First-principles data

| Compound | Space group | System | Method | Remark | Result | experiment |
|---|---|---|---|---|---|---|
| ordered Ge0.75Si0.25 | Cm | neutral Si antisite on the Ge site (SiGe) (site 8 of 9), periodic cell with 36 atoms | DFT-PBE | - | calculated width of the largest electronic gap close to E_F 0.328 eV; calculated occupied-unoccupied gap 0.328 eV | - |
| WSSe | P-6m2 | neutral native Se interstitial (Se(i)), periodic cell with 24 atoms | r2SCAN+rVV10 | doubtful: the cells may differ in a second way, such as a distortion that only some of them made, so their differences needn't come from the stated change | calculated width of the largest electronic gap close to E_F 0.284 eV; calculated occupied-unoccupied gap 0.284 eV | WSSe (P3m1): optical gap 1.9 eV (film, 1 layer, 0 K, photoluminescence) |
| ditantalum pentoxide | Cmmm | substitutional Nb on the Ta site (NbTa), 1/8 substitution | DFT-PBEsol | - | calculated width of the largest electronic gap close to E_F 1.910 eV; calculated occupied-unoccupied gap 1.910 eV | Ta2O5 (phase not stated): band gap 4.0 eV (n-type) |
| ScIn3Al2N6 (scandium indium aluminum nitride) | P3m1 | - | B3LYP | - | calculated width of the largest electronic gap close to E_F 2.343 eV; calculated occupied-unoccupied gap 2.343 eV | - |
| SrTiGeO5 | P21/c | - | DFT-HSE06 | - | calculated width of the largest electronic gap close to E_F 4.591 eV; calculated occupied-unoccupied gap 4.591 eV | - |
| tetragonal lanthanum oxide chloride | P4/nmm | substitutional I on the Cl site (ICl), 1/16 substitution | DFT-HSE06 | - | calculated width of the largest electronic gap close to E_F 5.462 eV; calculated occupied-unoccupied gap 5.462 eV | - |
| hexagonal lanthanum sesquioxide | - | with +1.5% equibiaxial strain applied parallel to (0001) | HSE03 | - | calculated width of the largest electronic gap close to E_F 4.883 eV; calculated occupied-unoccupied gap 4.883 eV | unstrained La2O3 (P-3m1): band gap 6.0 eV |
| ordered Sn0.25Si0.75C | P3m1 | substitutional N on the C site (NC) (site 3 of 4), with 25% nitrogen | DFT-r2SCAN | - | calculated width of the largest electronic gap close to E_F 0.457 eV; calculated occupied-unoccupied gap 0.000 eV | - |
| 2H-tungsten(IV) selenide | - | substitutional As on the Se site (AsSe), biaxial ε_∥ = -0.5% on (0001), doping level 1/16 | PBE+D3(BJ) | - | calculated width of the largest electronic gap close to E_F 0.648 eV; calculated occupied-unoccupied gap 0.000 eV | undoped WSe2 (layer-type, P63/mmc): band gap 1.2 eV |
| ordered Hf0.25Zr0.5Ti0.25O2 | I-4 | - | DFT-HSE06 | - | calculated width of the largest electronic gap close to E_F 5.099 eV; calculated occupied-unoccupied gap 5.099 eV | - |
| beryllium monoxide | P4_2/mnm | substitutional Zn on the Be site (ZnBe), 1/16 substitution | DFT-r2SCAN | - | calculated width of the largest electronic gap close to E_F 6.712 eV; calculated occupied-unoccupied gap 6.712 eV | undoped BeO (P63mc): band gap 10.6 eV |
| ordered Hf0.75Zr0.25S2 | P-3m1 | - | DFT-PBE | - | calculated width of the largest electronic gap close to E_F 0.897 eV; calculated occupied-unoccupied gap 0.897 eV | - |
| ordered PbZr0.5Ti0.5O3 | Imm2 | neutral Ti antisite on the Zr site (TiZr), periodic cell with 40 atoms | HSEsol | - | calculated width of the largest electronic gap close to E_F 3.675 eV; calculated occupied-unoccupied gap 3.675 eV | - |
| ordered W0.5Mo0.5S2 | Pmma | substitutional Re on the Mo site (ReMo), 1/4 substitution | GFN1-xTB (tight binding) | doubtful: it relaxed to a cell whose proportions differ from the given one's by over 8% | calculated width of the largest electronic gap close to E_F 0.693 eV; calculated occupied-unoccupied gap 0.000 eV | undoped W0.5Mo0.5S2 (alloy, P63/mmc): band gap 1.4 eV (photoluminescence at ambient conditions) |
| TiSi2O6 | C2 | substitutional Ga on the Ti site (GaTi), 1/4 substitution | r2SCAN+D3(BJ)-ATM | - | calculated width of the largest electronic gap close to E_F 4.577 eV; calculated occupied-unoccupied gap 0.000 eV | - |
| ordered Ge1.5Sn1.5N4 | R-3m | substitutional Al on the Sn site (AlSn), 1/6 substitution | DFT-HSE06 | - | calculated width of the largest electronic gap close to E_F 1.592 eV; calculated occupied-unoccupied gap 0.000 eV; total spin magnetic moment of the cell 0.986 μ_B; maximum site-projected spin moment 0.137 μ_B | - |
| NaH2As3O9 | P-1 | neutral As vacancy (VAs) (site 1 of 3), periodic cell with 30 atoms | DFT-r2SCAN | - | calculated width of the largest electronic gap close to E_F 1.915 eV; calculated occupied-unoccupied gap 1.915 eV | - |
| WMoSSe3 | P3m1 | - | DFT-HSE06 | - | calculated width of the largest electronic gap close to E_F 1.410 eV; calculated occupied-unoccupied gap 1.410 eV | - |
| ordered CuGa0.5Al0.5O2 | P-3m1 | neutral Ga vacancy (VGa), periodic cell with 32 atoms | DFT-r2SCAN | - | calculated width of the largest electronic gap close to E_F 1.630 eV; calculated occupied-unoccupied gap 0.000 eV | undoped CuGa0.5Al0.5O2 (alloy, R-3m): band gap 2.84 eV (optical absorption) |
| scandium oxysulphide | P6_3/mmc | neutral native S interstitial (S(i)), periodic cell with 30 atoms | DFT-PBEsol | - | calculated width of the largest electronic gap close to E_F 0.786 eV; calculated occupied-unoccupied gap 0.786 eV | - |
| NaLi7O4 | P-43m | - | HSE06@PBE | - | calculated width of the largest electronic gap close to E_F 6.051 eV; calculated occupied-unoccupied gap 6.051 eV | - |
| ZrO2 | Pca21 | N substituting for O (3-fold site), 12.5% N | HSE06@PBE | doubtful | calculated width of the largest electronic gap close to E_F 2.251 eV | undoped ZrO2 (phase not stated): band gap 5.6 eV (nominal reported gap) |
| SnPtS4 (tin platinum sulfide) | P-3m1 | substitutional Bi on the Sn site (BiSn), biaxial ε_∥ = +2% on (0001), doping level 1/4 | r2SCAN+D3(BJ)-ATM+SOC | - | calculated width of the largest electronic gap close to E_F 0.728 eV; calculated occupied-unoccupied gap 0.000 eV | - |
| ordered ZrGe0.5Si0.5O4 | I-4 | neutral Zr vacancy (VZr) (site 2 of 2), periodic cell with 24 atoms | PBE0 | - | calculated width of the largest electronic gap close to E_F 2.582 eV; calculated occupied-unoccupied gap 0.000 eV; total spin magnetic moment of the cell 4 μ_B; maximum site-projected spin moment 0.686 μ_B | - |
| InBF4 | Pnma | - | revTPSS | - | calculated width of the largest electronic gap close to E_F 4.407 eV; calculated occupied-unoccupied gap 4.407 eV | - |
| HfZrGe2O8 | I-4 | neutral Ge vacancy (site 1 of 2), 24-atom cell | DFT-r2SCAN | - | calculated width of the largest electronic gap close to E_F 3.153 eV; calculated occupied-unoccupied gap 1.191 eV | - |
| ordered In0.5Ga0.5Se0.5Te0.5 | - | substitutional Cd on the In site (CdIn) in a sheet, with 25% cadmium | DFT (LDA) | - | calculated width of the largest electronic gap close to E_F 0.246 eV; calculated occupied-unoccupied gap 0.000 eV | - |
| ordered Hf0.5Zr0.5SiO4 | I-4m2 | neutral O vacancy (VO) (site 2 of 2), periodic cell with 36 atoms | DFT-PBE | - | calculated width of the largest electronic gap close to E_F 2.869 eV; calculated occupied-unoccupied gap 2.869 eV | - |
| CdZnSSe | P3m1 | Br substituting for Se (next to 3 Cd and 1 Zn), 1 in 8 | DFT-PBEsol | - | calculated width of the largest electronic gap close to E_F 0.911 eV; calculated occupied-unoccupied gap 0.000 eV | Cd0.5Zn0.5S0.5Se0.5 (wurtzite, P63mc): band gap 2.43 eV (film, 300 K, optical transmission) |
| InAlO3 | P63/mmc | neutral O vacancy (3-fold site), 30-atom cell | PBE0@PBE | doubtful | calculated width of the largest electronic gap close to E_F 2.228 eV | - |
| Ca6O4SeS | P-3m1 | neutral O vacancy (VO) (site 2 of 2), periodic cell with 36 atoms | DFT-HSE06 | - | calculated width of the largest electronic gap close to E_F 1.455 eV; calculated occupied-unoccupied gap 1.455 eV | - |
| HfWO5 (hafnium tungsten oxide) | Pmc2_1 | - | DFT-HSE06 | - | calculated width of the largest electronic gap close to E_F 3.679 eV; calculated occupied-unoccupied gap 3.679 eV | - |